Calculated properties

crystal  symmetry  system  method  remark  result  measured
HfSe₆Zr₂  P3̄m1  -  DFT-PBE  -  E_f -1.00 eV atom⁻¹  -
Al₂LaO₆Ti  Imm2  in the LaYAl₂O₆ lattice  DFT-PBEsol  -  mean density of states in a window of roughly ±0.2 eV centred on E_F 0.201 states/eV per atom; spin polarization near E_F 99.98 %; maximum site-projected spin moment 0.874 μB  -
MoSTe  R3m  -1% uniaxial strain along [1-100]  PET-OMat-S+D3(BJ) (machine-learned potential)  -  lowest ω_opt(Γ) (< 0 if imaginary) 158.2 1/cm  -
HgZn3S4  Pm  -  DFT-r2SCAN  -  lowest ω_opt(Γ) (< 0 if imaginary) 31.02 1/cm  -
Re3B  Cmcm  -  DFT-r2SCAN  -  lattice parameter a 2.900 angstrom; b lattice parameter 9.352 angstrom; unit-cell edge length c 7.282 angstrom; calculated density 19.15 g/cc; average nearest-neighbor distance 2.230 angstrom; shortest B–neighbor distance in the first coordination shell 2.215 angstrom  a = 2.89, b = 9.313, c = 7.258 Å (diffraction, on the paper's own axes), density = 19.66 g/cm³ (X-ray density)
PbSi  I4̄m2  -  DFT-PBE  -  mean density of states in a window of roughly ±0.2 eV centred on E_F 0.488 states/eV per atom; avg. Fermi velocity v_F 11.65 10⁵ m/s  -
H₂O  C222₁  -  DFT (LDA)  doubtful: it includes the strain energy of another functional's geometry  total energy with respect to the I41/amd structure -40.94 meV/atom  -
BN₃Sc₂  P3̄m1  -  PET-OMat-S (machine-learned potential)  -  E_f -0.79 eV atom⁻¹  -
SSeV  -  2D form  DFT-r2SCAN  -  IP 5.96 eV  -
AsIn₃P₂  P3̄m1  -  PET-OMAD-S (machine-learned potential)  -  E_f -0.03 eV atom⁻¹  -
Li₅O₅Ta  C2/m  uniaxial [100] strain of +1.6%  optB88-vdW  -  strain energy per atom 1.133 meV/atom; longitudinal stress in uniaxial tension (+) or compression (−) 2.256 GPa  -
C38-type AlGeMn  -  uniaxial [001] strain of -2%  DFT-PBEsol  -  magnetic moment 0.56 μ_B/atom  unstrained AlGeMn (Cu2Sb type, P4/nmm): saturation moment per atom = 0.567 μB (spontaneous moment)
BiSbTe3  P3m1  -  rev-vdW-DF2  -  cell volume per atom 33.6 Å³ per atom  -
ordered NaTa₀.₅Nb₀.₅O₃  R3  -  DFT-r2SCAN  doubtful  electron effective mass 2.86 m_e  -
Mg₂O₃Zn  I4/mmm  -  DFT-PBEsol  -  electron effective mass 0.29 m_e  -
zinc-blende InN  -  ε_biax = -3% in the (001) plane  PET-OMAD-S+D3(BJ) (machine-learned potential)  -  strain energy per atom 12.13 meV/atom; mean in-plane stress σ_∥ (positive = tensile) -4.327 GPa  -
O₅Ta₂  Cmmm  ε_biax = -1.2% in the (001) plane  DFT-PBEsol  -  lattice parameter a 3.799 angstrom; b lattice parameter 12.86 angstrom; unit-cell edge length c 3.870 angstrom; calculated density 7.760 g/cc; average nearest-neighbor distance 1.921 angstrom; shortest Ta–neighbor distance in the first coordination shell 1.882 angstrom  unstrained O5Ta2 (phase not stated): density = 8.2 g/cm³ (printed as specific gravity)
NbO₄Sc  P4̄m2  -  DFT-PBE  -  cell volume per atom 10.8 Å³ per atom  -
SnGePbSiO8  Imm2  -  DFT-PBEsol  -  bulk elastic modulus 206 GPa  -
Co₉IrRh₂  P6̄2m  ε_biax = +2.25% in the (0001) plane  DFT-PBE  -  lattice parameter a 4.603 angstrom; unit-cell edge length c 8.078 angstrom; calculated density 10.40 g/cc; average nearest-neighbor distance 2.501 angstrom; shortest Rh–neighbor distance in the first coordination shell 2.608 angstrom; first-shell Rh bond distance (max.) 2.658 angstrom  -
LiMnF3  Pccn  -  DFT-PBE  -  maximum site-projected spin moment 4.583 μB  -
HfMoN₄W₂  P3̄m1  ε_biax = +3% in the (101̄0) plane  MACE-MPA-0 (machine-learned potential)  -  cell volume per atom 10.9 Å³ per atom  -
β-N₄Si₃  -  -  PW91  -  cell volume per atom 10.7 Å³ per atom  volume = 10.39 Å³/atom (200 K, diffraction)
ordered In₀.₅Ga₀.₅N  P4̄m2  -3% biaxial strain in (001), no Poisson relaxation  DFT-PBE  -  strain energy per atom 26.23 meV/atom; mean in-plane stress σ_∥ (positive = tensile) -10.72 GPa  -